cadmium chromium sulfide (I4_1/amd, #141) was studied in r2SCAN, where its calculated widest gap near the Fermi level equals 1.283 eV and its calculated gap between filled and empty levels equals 1.283 eV. In experiments on CdCr2S4 (spinel, Fd-3m), the optical gap is 1.6 eV (298 K).
As substituting for N in pyrite-type GeN2 (Pa-3) (6.25% As) was studied in MS0, where its calculated widest gap near the Fermi level equals 1.743 eV and its calculated gap between filled and empty levels equals 1.743 eV.
Cr_{i}[0] in Cr2FeKO8 (C2/m, #12) (36-atom cell) was studied in r2SCAN+rVV10 (remark: not the ground state), where its calculated widest gap near the Fermi level equals 0.588 eV and its calculated gap between filled and empty levels equals 0.128 eV.
V_{Al}[0] (site 2 of 2) in Al2Te6Zn3 (R3, #146) (33-atom cell) was studied in HSE06, where its calculated widest gap near the Fermi level equals 1.821 eV, its calculated gap between filled and empty levels equals 0.000 eV, its net spin moment of the cell equals 1 μB and its largest spin moment on one atom equals 0.157 μB.
Ga2In5N7 (I-4m2, #119) was studied in r2SCAN0, where its calculated widest gap near the Fermi level equals 1.840 eV and its calculated gap between filled and empty levels equals 1.840 eV.
Within HSE06, CaGe2O5 (Pbam) is found to have a calculated widest gap near the Fermi level of 4.881 eV and a calculated gap between filled and empty levels of 4.881 eV.
Au_{Mg} in CoF5Mg (C2/c, #15) (1 in 8) was studied in r2SCAN+rVV10 (remark: not the ground state), where its calculated widest gap near the Fermi level equals 0.509 eV and its calculated gap between filled and empty levels equals 0.509 eV.
Within r2SCAN+rVV10, Sn_{Ga} (6-fold site) in Ga2GeO5 (Pnnm, #58) (1 in 8) is found to have a calculated widest gap near the Fermi level of 2.738 eV and a calculated gap between filled and empty levels of 0.000 eV.
Within GW (G0W0@r2SCAN), CdMgO4Zn2 (I-42m, #121) is found to have a calculated widest gap near the Fermi level of 2.371 eV and a calculated gap between filled and empty levels of 2.371 eV.
Within HSE06, Na_{Li} in C2LaLiN4 (P2_1/m, #11) (1 in 4) is found to have a calculated widest gap near the Fermi level of 4.298 eV and a calculated gap between filled and empty levels of 4.298 eV.
Within M06-SX, B2O6RaSn (R-3, #148) is found to have a calculated widest gap near the Fermi level of 6.095 eV and a calculated gap between filled and empty levels of 6.095 eV.
Within HSE06, AlGa6InN8 (F-43m, #216) is found to have a calculated widest gap near the Fermi level of 2.685 eV and a calculated gap between filled and empty levels of 2.685 eV.
S_{P} in Na3P2SbSr3 (P31m, #157) (1 in 6) was studied in HSE06, where its calculated widest gap near the Fermi level equals 1.418 eV and its calculated gap between filled and empty levels equals 0.000 eV.
Br_{Se} (site 1 of 2) in BaLi2SSe3Si (Cm, #8) (1 in 12) was studied in revTPSS, where its calculated widest gap near the Fermi level equals 1.470 eV and its calculated gap between filled and empty levels equals 0.522 eV.
Within HSE06, MgS2Zn (Pna2_1, #33) is found to have a calculated widest gap near the Fermi level of 4.086 eV and a calculated gap between filled and empty levels of 4.086 eV.
Ag substituting for Si in Ni2SiO4 (Fd-3m) (1 in 4) was studied in HSE06, where its calculated widest gap near the Fermi level equals 1.773 eV, its calculated gap between filled and empty levels equals 0.000 eV, its net spin moment of the cell equals 13 μB and its largest spin moment on one atom equals 1.691 μB.
Within HSE06, Va_{O}[0] (site 8 of 8) in HfO8Ti2V (Cm, #8) (36-atom cell) is found to have a calculated widest gap near the Fermi level of 2.021 eV, a calculated gap between filled and empty levels of 2.021 eV, a net spin moment of the cell of 5 μB and a largest spin moment on one atom of 1.513 μB.
As substituting for Te (site 2 of 4) in Cd7Se3Te4 (P1) (1 in 8) was studied in HSE06, where its calculated widest gap near the Fermi level equals 1.044 eV and its calculated gap between filled and empty levels equals 0.000 eV.
Within HSE06+D3(BJ), Ti substituting for Bi (site 2 of 3) in Bi3InSe6 (Cm) (1 in 9) (remark: doubtful) is found to have a calculated widest gap near the Fermi level of 0.896 eV. When Bi1.5In0.5Se3 (alloy, R-3m) is measured, the band gap is 0.6 eV (film, optical).
Within M08-HX, Se_{O} in montroydite (mercuric oxide) (1 in 16) is found to have a calculated widest gap near the Fermi level of 4.568 eV and a calculated gap between filled and empty levels of 4.568 eV. Experiment gives undoped HgO (Pnma) a band gap of 1.9 eV (powder).
W_{Ge} (6-fold site) in spinel germanium nitride (1 in 24) was studied in DD-r2SCANH (remark: doubtful: a hybrid seldom loses a moment, so this one has probably kept a false state from its start), where its calculated widest gap near the Fermi level equals 2.046 eV, its net spin moment of the cell equals 0.000 μB and its largest spin moment on one atom equals 0.000 μB.
Sn_{Ga} (next to 1 Ga and 3 Te) in a sheet of Ga2STe (1 in 18) was studied in MS-PBEl, where its calculated widest gap near the Fermi level equals 0.809 eV and its calculated gap between filled and empty levels equals 0.000 eV.
Within DD-r2SCANH, v_{In}[0] (site 2 of 2) in Al2GaInN4 (P3m1, #156) (48-atom cell) (remark: doubtful) is found to have a calculated widest gap near the Fermi level of 0.974 eV.
Cs2LaLuS4 (P-3m1, #164) was studied in r2SCAN+rVV10, where its calculated widest gap near the Fermi level equals 2.521 eV and its calculated gap between filled and empty levels equals 2.521 eV.